Cd4 S1 Se2 Te1 [Pmm2] (ε_[100] = -1.5%, uniaxial) was studied in r2SCAN, where its lattice parameter a equals 4.307 Å, its b-axis length equals 8.756 Å, its unit-cell edge length c equals 6.213 Å, its D_calc equals 5.438 g cm⁻³, its mean nearest-neighbor separation equals 2.626 Å and its min. Se–1NN distance equals 2.656 Å.
Ge1 Si11 [Cm] (+2.4% biaxial strain parallel to (001)) was studied in PBE, where its lattice parameter a equals 13.20 Å, its b-axis length equals 3.983 Å, its unit-cell edge length c equals 10.87 Å, its D_calc equals 2.459 g cm⁻³, its mean nearest-neighbor separation equals 2.390 Å and its min. Ge–1NN distance equals 2.436 Å.
FeCoB [Ima2] was studied in PBEsol, where its lattice parameter a equals 4.149 Å, its b-axis length equals 4.975 Å, its unit-cell edge length c equals 4.968 Å, its D_calc equals 8.134 g cm⁻³, its mean nearest-neighbor separation equals 2.104 Å and its min. Fe–1NN distance equals 2.128 Å.
Al2 O6 Pb1 Sr1 [R32] (pressure: 12 GPa) was studied in PBEsol, where its lattice parameter a equals 5.217 Å, its unit-cell edge length c equals 12.73 Å, its D_calc equals 7.385 g cm⁻³, its mean nearest-neighbor separation equals 1.944 Å and its mean distance d_avg of the 3 nearest atoms from the Pb site equals 2.146 Å.
Within PBE, Mo1 O6 W1 [P4/mmm] is found to have a lattice parameter a of 5.412 Å, a unit-cell edge length c of 3.827 Å, a D_calc of 5.567 g cm⁻³ and a mean nearest-neighbor separation of 1.911 Å.
Within PBEsol, Al2 As1 Ga3 Sb4 [Imm2] is found to have a lattice parameter a of 4.282 Å, a b-axis length of 4.284 Å, a unit-cell edge length c of 30.16 Å, a D_calc of 4.954 g cm⁻³, a mean nearest-neighbor separation of 2.607 Å and a min. Sb–1NN distance of 2.633 Å.
Within PBEsol, As2 Ba1 Co1 Fe1 [I-4m2] (-2% biaxial strain parallel to (001)) is found to have a lattice parameter a of 3.787 Å, a unit-cell edge length c of 12.99 Å, a D_calc of 7.168 g cm⁻³, a mean nearest-neighbor separation of 2.495 Å, a min. Ba–1NN distance of 3.319 Å and a maximum first-shell Ba–neighbour separation r_max of 3.787 Å.
HfSnS2Se2 [P3m1] (-1.5% biaxial strain in the (0001) plane) was studied in PBE+D3(BJ), where its lattice parameter a equals 3.647 Å, its unit-cell edge length c equals 12.09 Å, its D_calc equals 6.192 g cm⁻³, its mean nearest-neighbor separation equals 2.594 Å, its min. Se–1NN distance equals 2.670 Å and its maximum first-shell Se–neighbour separation r_max equals 2.674 Å.
Al5 Cu1 Mo1 W1 [P4/mmm] was studied in PBE, where its lattice parameter a equals 3.789 Å, its unit-cell edge length c equals 8.253 Å, its D_calc equals 6.704 g cm⁻³ and its mean nearest-neighbor separation equals 2.679 Å.
As1 Ca1 O6 V1 [Cm] was studied in r2SCAN, where its lattice parameter a equals 10.36 Å, its b-axis length equals 3.710 Å, its unit-cell edge length c equals 6.890 Å, its D_calc equals 3.383 g cm⁻³, its mean nearest-neighbor separation equals 1.765 Å and its angle β between the conventional lattice vectors a and c equals 103.8 °.
Within PBEsol, Al7 Ga1 N4 P4 [Pm] (pressure: 4 GPa) is found to have a lattice parameter a of 5.929 Å, a b-axis length of 3.431 Å, a unit-cell edge length c of 11.37 Å, a D_calc of 3.149 g cm⁻³, a mean nearest-neighbor separation of 2.032 Å and a min. P–1NN distance of 2.213 Å.
Ba1 Cu1 O4 Zr1 [I4mm] (pressure: 2 GPa) was studied in PBEsol, where its lattice parameter a equals 3.783 Å, its unit-cell edge length c equals 12.83 Å, its D_calc equals 6.440 g cm⁻³, its mean nearest-neighbor separation equals 2.081 Å, its min. O–1NN distance equals 1.892 Å and its maximum first-shell O–neighbour separation r_max equals 2.109 Å.
Within PBE, Ca2 Mo1 O8 W1 [C2] (-1% biaxial strain parallel to (010)) is found to have a lattice parameter a of 11.33 Å, a b-axis length of 6.661 Å, a unit-cell edge length c of 4.921 Å, a D_calc of 4.756 g cm⁻³, a mean nearest-neighbor separation of 1.910 Å and a min. O–1NN distance of 1.762 Å.
S2 Ta1 Te2 W1 [Cm] was studied in r²SCAN+D3(BJ), where its lattice parameter a equals 13.05 Å, its b-axis length equals 3.433 Å, its unit-cell edge length c equals 5.961 Å, its D_calc equals 8.607 g cm⁻³, its mean nearest-neighbor separation equals 2.530 Å and its angle β between the conventional lattice vectors a and c equals 98.72 °.
Si3C2Ge [I-4m2] was studied in PBE, where its lattice parameter a equals 3.282 Å, its unit-cell edge length c equals 14.92 Å, its D_calc equals 3.739 g cm⁻³ and its mean nearest-neighbor separation equals 2.002 Å.
Within rev-vdW-DF2, S3 Se1 Sn4 [Imm2] is found to have a lattice parameter a of 4.134 Å, a b-axis length of 8.290 Å, a unit-cell edge length c of 11.58 Å, a D_calc of 5.441 g cm⁻³, a mean nearest-neighbor separation of 2.638 Å and a min. S–1NN distance of 2.604 Å.
Within PBEsol, Mg2AgCd [Fm-3m] (+2% uniaxial strain along [111]) is found to have a lattice parameter a of 6.735 Å, a D_calc of 5.849 g cm⁻³, a mean nearest-neighbor separation of 2.900 Å, a min. Cd–1NN distance of 2.903 Å, a maximum first-shell Cd–neighbour separation r_max of 2.954 Å and an avg. transverse strain εT of -0.342 %.
Ta2Nb4C3 [P-3m1] (+1.5% uniaxial strain along [1-100]) was studied in PBE, where its lattice parameter a equals 3.162 Å, its unit-cell edge length c equals 14.90 Å, its D_calc equals 10.00 g cm⁻³, its mean nearest-neighbor separation equals 2.194 Å, its min. Ta–1NN distance equals 2.192 Å and its maximum first-shell Ta–neighbour separation r_max equals 2.211 Å.
wurtzite ZnO [P63mc] (-0.8% uniaxial strain along [1-100]) was studied in PBE, where its lattice parameter a equals 3.263 Å, its unit-cell edge length c equals 5.304 Å, its D_calc equals 5.495 g cm⁻³, its mean nearest-neighbor separation equals 1.997 Å, its min. Zn–1NN distance equals 1.997 Å and its maximum first-shell Zn–neighbour separation r_max equals 2.005 Å. As measured, unstrained ZnO (P63mc) has a = 3.252, c = 5.203 Å. As measured, unstrained ZnO (zincite, P63mc) has a density of 5.606 g/cm³.
Within PBE+U, PrFeO3 perovskite is found to have a lattice parameter a of 5.669 Å, a b-axis length of 7.876 Å and a unit-cell edge length c of 5.523 Å. Experiment gives it a = 5.573, b = 7.787, c = 5.484 Å (powder XRD, on the paper's own axes).
Cr2 Mg1 Nb2 O9 [Cmc21] was studied in PBE+U, where its lattice parameter a equals 23.95 Å, its b-axis length equals 5.308 Å and its unit-cell edge length c equals 5.408 Å.
Ge1 Sb1 Sc1 Te4 [I-4m2] was studied in PBEsol, where its lattice parameter a equals 5.931 Å, its unit-cell edge length c equals 11.74 Å, its D_calc equals 6.031 g cm⁻³ and its mean nearest-neighbor separation equals 2.925 Å.
As1 Nb3 P2 [C2] was studied in r2SCAN, where its lattice parameter a equals 4.781 Å, its b-axis length equals 11.55 Å, its unit-cell edge length c equals 7.540 Å, its D_calc equals 6.972 g cm⁻³, its mean nearest-neighbor separation equals 2.546 Å and its angle β between the conventional lattice vectors a and c equals 108.0 °.
Mg7 Se1 Te6 [R-3m] (-1.2% biaxial strain parallel to (0001)) was studied in PBE, where its lattice parameter a equals 4.129 Å, its unit-cell edge length c equals 72.13 Å, its D_calc equals 4.747 g cm⁻³, its mean nearest-neighbor separation equals 2.930 Å, its min. Se–1NN distance equals 2.835 Å and its maximum first-shell Se–neighbour separation r_max equals 2.835 Å.